DFT results

We ran HSE06@PBE on a sheet of Pt3GeSe4 (remark: doubtful: the step to a band edge, which was taken from another method's bands, may not hold here) and found that its calculated band gap Eg is 0.85 eV.
When Pb2Sn2S3Te [Pmmm] is calculated with PBE, the calculated band gap Eg is 0.00 eV.
We ran PBE+D3(BJ) on InGaTe2 [P-6m2] (remark: doubtful: the gap is so narrow that the bands may be crossed or inverted) and found that its calculated band gap Eg is 0.13 eV.
We ran rev-vdW-DF2 on Zr2CN [R-3m] ((0001) biaxial strain, ε = -0.5%) and found that its calculated band gap Eg is 0.00 eV.
We ran revPBE on Ag3In3GaSb [Pm] and found that its calculated band gap Eg is 0.00 eV.
In experiments on unstrained CdCl2 (R-3m), the band gap is 6.4 eV (single crystal, near-normal-incidence reflectance). We ran PBE+D3(BJ) on CdCl2 (cadmium chloride) [R-3m] ((0001) biaxial strain, ε = +1%) and found that its calculated band gap Eg is 3.34 eV.
When Si0.8Ge0.2 (alloy, amorphous) is measured, the optical gap is 1.62 eV (film, hydrogenated (a-Si1-xGex:H), glow discharge). When GeSi4 [R3m] (+3% uniaxial strain along [0001]) is calculated with PBEsol, the calculated band gap Eg is 0.29 eV.
When In2Ga3ScN6 [P3m1] (on the lattice of In2Ga3AlN6) is calculated with PBEsol, the calculated band gap Eg is 0.78 eV.
Experimentally, unstrained AlCu (body-centered orthorhombic) has a band gap of 0 eV (metallic, no gap). We ran PBEsol on AlCu [P21/m] (-1% biaxial strain in the (010) plane) and found that its calculated band gap Eg is 0.00 eV.
We ran PBEsol on InGaAsSb [P3m1] (pressurized to 1.5 GPa) and found that its calculated band gap Eg is 0.00 eV.
Measurements on unstrained SrTiO3 (cubic perovskite, Pm-3m) find a band gap of 3.2 eV. When cubic STO [Pm-3m] (-1.2% axial strain in the [110] direction) is calculated with PBEsol, the calculated band gap Eg is 1.78 eV.
When GaNbO4 (gallium niobate) [C2/m] is calculated with PBEsol, the calculated band gap Eg is 3.58 eV.
Experiment gives unstrained InGaO3 (β-Ga2O3 type, C2/m) a band gap of 3.3 eV (approximate). When InGaO3 [R3c] ((10-10) biaxial strain, ε = -1%) is calculated with HSE06@PBE, the calculated band gap Eg is 3.38 eV.
We ran HSE06+D3(BJ) on SrAgAs [P63/mmc] and found that its calculated band gap Eg is 0.67 eV.
When BaCdOS [Cmcm] is calculated with HSE06@PBE, the calculated band gap Eg is 2.74 eV.
In the lab, In5P2As3 (alloy, F-43m) shows a band gap of 0.79 eV (film, 77 K, photoluminescence). We ran PBEsol0 on In5P2As3 [Imm2] and found that its calculated band gap Eg is 0.93 eV.
We ran PBEsol on Fe4Co3Pd [Im-3m] (using the Fe4Co3Ni cell parameters) and found that its calculated band gap Eg is 0.00 eV.
When InGa5P3As3 [Pm] is calculated with MS2, the calculated band gap Eg is 1.11 eV.
We ran HSEsol on Al4TeSe2S [P3m1] (under +2.25% shear between [1-100] and [0001]) and found that its calculated band gap Eg is 1.22 eV.
In the lab, unstrained ZrO2 (P21/c) shows a band gap of 5.5 eV. When baddeleyite (zirconium dioxide) (+2% axial strain in the [001] direction) is calculated with GLLB-SC, the calculated band gap Eg is 6.73 eV.
We ran PBE on HfW2MoN4 [P-3m1] ((10-10) biaxial strain, ε = +1.5%) and found that its calculated band gap Eg is 0.00 eV.
In the lab, MgTe (zincblende, F-43m) at ambient pressure shows a band gap of 3.4 eV (direct, low temperature). We ran r2SCAN on MgTe (magnesium telluride) [P63mc] (pressurized to 3 GPa) and found that its calculated band gap Eg is 3.36 eV.
When a two-dimensional (2D) nanosheet of Bi2Se3 (bismuth(III) selenide) is calculated with revPBE+D3(BJ), the calculated band gap Eg is 1.24 eV.
In the lab, Si3N4 (amorphous) shows a band gap of 5.0 eV (298 K). When beta-silicon nitride (starting from the P63 structure) is calculated with PBE+D3(BJ), the calculated band gap Eg is 4.32 eV.
Experimentally, P0.5As0.5 (alloy, Cmce) has a band gap of 0.26 eV (absorption edge from polarised infrared reflection). When AsP [Cmc21] is calculated with rev-vdW-DF2, the calculated band gap Eg is 0.15 eV.
When K2PbSnCl6 [P4/mmm] is calculated with HSE06, the calculated band gap Eg is 1.95 eV.
We ran HSE06 on SrC2-II [C2/c] and found that its calculated band gap Eg is 3.41 eV.
Measurements on CdS (P63mc) find a band gap of 2.4 eV (greenockite). We ran r2SCAN on hexagonal cadmium sulphide and found that its calculated band gap Eg is 1.62 eV.
When a two-dimensional (2D) nanosheet of SnSSe (uniaxial ε = +2.4% along the shortest lattice translation) is calculated with GLLB-SC, the calculated band gap Eg is 1.71 eV.
We ran PBEsol on LiAuSb [P4/nmm] and found that its calculated band gap Eg is 0.00 eV.
When La2NiZnSb4 [P-4m2] is calculated with r2SCAN+rVV10, the calculated band gap Eg is 0.00 eV.
We ran PBEsol on Fe4Co3Mn [Cmmm] and found that its calculated band gap Eg is 0.00 eV.